Simulation summary

Calculations on InAlAsSb (Pmm2) (at 2 gigapascals) with GGA-PBEsol yield a V/N of 22.0 Å³ per atom. With GGA-PBEsol, we obtain for HfNb₃O₈ (hafnium niobium oxide) (C2/m) a V/N of 11.9 Å³ per atom. With r²SCAN, we obtain for Ba₂Sb (barium antimonide) (I4/mmm) a V/N of 43.6 Å³ per atom. With r2SCAN+D3(BJ), we obtain for GaS (gallium sulfide) (R3̄m) a V/N of 21.7 Å³ per atom. As measured, GaS (P63/mmc) has a volume of 21.57 Å³/atom (diffraction). With SevenNet-l3i5 (machine-learned potential), we obtain for Nb₆CoCu intermetallic (Pm3̄) (under uniaxial strain of -0.8% in the [001] direction) a V/N of 16.7 Å³ per atom. Calculations on Fe2CoNi (Fm-3m) with GGA-PBEsol yield a V/N of 11.1 Å³ per atom. With GGA-PBE, we obtain for Ta₄WVC₆ (tantalum tungsten vanadium carbide) (P3m1) (biaxially strained by -1.2% in the (0001) plane) a V/N of 10.6 Å³ per atom. Calculations on PtPd2NiGe4 (Pm) (+1% biaxial strain in the (001) plane) with PET-OMat-S (machine-learned potential) yield a V/N of 16.1 Å³ per atom. Calculations on Pb4SnSe5 (I4/mmm) (+1.6% biaxial strain in the (001) plane) with LDA yield a V/N of 28.6 Å³ per atom. Calculations on MgHg₃Zn₄S₈ (magnesium mercury zinc sulfide) (Pm) with GGA-PBEsol yield a V/N of 21.9 Å³ per atom. With MEAM (force field), we obtain for MnFe₂Co₉ intermetallic (P4/mmm) a V/N of 11.3 Å³ per atom. Calculations on W₂Mo intermetallic (Fmmm) (under uniaxial strain of +1.5% in the [010] direction) with GGA-PBEsol yield a V/N of 15.7 Å³ per atom.